Crystal & Space group & Case & Method & Remark & Result & measured \\
\hline
PtGa & - & (110) film, about 10 Å thick & LDA & - & work function φ 4.95 eV & - \\
ordered Sn$_{0.25}$Ge$_{0.25}$Si$_{0.5}$O$_{2}$ & P1, No. 1 & - & r²SCAN & - & calculated band gap E$_{g}$ 3.58 eV & - \\
ordered Sb$_{2}$S$_{1.5}$Te$_{1.5}$ & Cm, No. 8 & - & GGA-PBEsol & without LO-TO splitting & highest phonon wavenumber at q = 0 (without LO–TO splitting) 247 cm-1 & - \\
YAgPb & P$\bar{6}$2m, No. 189 & (10$\bar{1}$0) surface plane, film 13.1 angstroms in thickness & GGA-PBE & - & average distance from each atom to its closest neighbor 3.006 angstrom; geometric slab thickness excluding atomic radii 11.57 angstrom; shortest interatomic distance d$_{min}$ 2.869 angstrom & - \\
Pt$_{2}$NiCd & C2/m, No. 12 & (010) surface plane, film 8.3 angstroms in thickness & GGA-PBE & - & work function φ 4.54 eV & - \\
ordered Ge$_{0.5}$Si$_{0.5}$C & I$\bar{4}$2d, No. 122 & (110) surface plane, 11.1-Å-thick slab passivated with hydrogen & HSE06@PBE & - & conduction band minimum below the vacuum level 2.42 eV & - \\
HfSnO$_{4}$ & I4$_{1}$md, No. 109 & - & GGA-PBE & - & calculated smallest direct gap 2.317 eV & - \\
Nb3CN2 & P-6m2 & neutral C-on-N antisite, 24-atom cell & GGA-PBEsol & - & mean outward NN displacement Δr around the defect -0.003 angstrom; maximum change in position of a host atom 0.012 angstrom & - \\
sphalerite (zinc(II) sulfide) & - & - & GGA-PBEsol & - & volume 19.6 Å³/atom & volume 19.09 Å³/atom (diffraction) \\
Al$_{3}$PSb$_{2}$ & Cm, No. 8 & tin-on-aluminum substitution (next to 2 P and 2 Sb), 1 in every 15 substituted & GGA-PBEsol & - & ΔE$_{sub}$ 1.02 eV & - \\
NbMoS$_{4}$ & C2/m, No. 12 & - & PBE+D3(BJ) & - & cell parameter a 24.38 angstrom; b lattice parameter 3.232 angstrom; cell length c 5.601 angstrom; crystal density 4.900 g/cm^3; average distance from each atom to its closest neighbor 2.416 angstrom; β angle of the conventional unit cell 103.1 ° & - \\
niobium monoboride & I4/mmm, No. 139 & - & LDA & - & calculated band gap E$_{g}$ 0.00 eV & NbB (B_f, Cmcm): band gap 0 eV (a metal, no gap) \\